Computed values

NiRhIr6 (Fm-3m) / r2SCAN / average volume per atom 13.8 Å3/atom
RaAc2Sn3O10 (P4/mmm) / HSE06 / average volume per atom 15.3 Å3/atom
MgHBr (R-3m) / r2SCAN / average volume per atom 18.7 Å3/atom
Sr2Y5As5 (R-3m) / r2SCAN+rVV10 / average volume per atom 28.8 Å3/atom
BaCdSbP (P4/nmm) / PBEsol / average volume per atom 27.3 Å3/atom
AcPd3 (Pm-3m) / r2SCAN / average volume per atom 19.7 Å3/atom
LaLu2Ag (P4/mmm) / r2SCAN / average volume per atom 28.1 Å3/atom
LiYCu2Al2 (Cmmm) / r2SCAN / average volume per atom 16.3 Å3/atom
Sc5Ga3O12 (Ia-3d) / r2SCAN / average volume per atom 11.2 Å3/atom
Ca2HgZn2 (I4/mmm) / r2SCAN / average volume per atom 25.0 Å3/atom
Li2ScRhSi2 (Pmn2_1) / PBEsol / average volume per atom 15.6 Å3/atom
Li4CuBeGe2 (P-6m2) / r2SCAN / average volume per atom 14.8 Å3/atom
Y2CI2 (P-3m1) / r2SCAN+rVV10 / average volume per atom 27.0 Å3/atom
Cs2TeSeS (Cm) / r2SCAN / average volume per atom 38.5 Å3/atom
Ba2Rh2I (P63/mmc) / r2SCAN / average volume per atom 32.6 Å3/atom
YBiCu2S4 (P3m1) / r2SCAN / average volume per atom 20.9 Å3/atom
CaRh2Ge2 (I4/mmm) / r2SCAN / average volume per atom 17.9 Å3/atom
NbSCl (R3m) / r2SCAN+D4 / average volume per atom 19.6 Å3/atom
KLu2Zn4Ge2 (P-3m1) / r2SCAN / average volume per atom 21.4 Å3/atom
KLuF4 (potassium lutetium tetrafluoride) (Pmma) / r2SCAN / average volume per atom 16.9 Å3/atom
Na2AlF5 (P4/mmm) / r2SCAN+rVV10 / average volume per atom 12.9 Å3/atom
AgC4N3 (silver tricyanomethanide) (Fdd2) / r2SCAN / average volume per atom 16.4 Å3/atom
cubic yttrium trihydride / r2SCAN / average volume per atom 8.6 Å3/atom; vs observed: YH3 (P-3c1): volume = 9.57 Å³/atom (diffraction)
BaSrSeS (R3m) / HSE06 / average volume per atom 31.8 Å3/atom
Cs2PbI6 (Fm-3m) / r2SCAN+rVV10 / average volume per atom 44.3 Å3/atom
MoTcCH (P3m1) / r2SCAN / average volume per atom 9.4 Å3/atom
Tl2ThSn2Te5 (C2/m) / r2SCAN+rVV10 / average volume per atom 34.9 Å3/atom
K2ScInTe4 (P2/m) / r2SCAN / average volume per atom 33.5 Å3/atom
PaIrGa2 (Cmcm) / PBEsol / average volume per atom 17.7 Å3/atom
LiPt2S3 (P63mc) / r2SCAN+rVV10 / average volume per atom 19.6 Å3/atom
Y2NiAs2 (P63/mmc) / r2SCAN / average volume per atom 20.6 Å3/atom
Cs2HgSe2 (Pbam) / r2SCAN+rVV10 / average volume per atom 40.0 Å3/atom; vs observed: volume = 39.83 Å³/atom (100 K, diffraction)